Computed values

BaIn2Se4 [#97] / HSE06 hybrid DFT / calculated VBM–CBM gap: 2.9 eV; vs expt.: BaIn2Se4 (Fddd): band gap 2.62 eV (single crystal, 11 K, optical energy gap)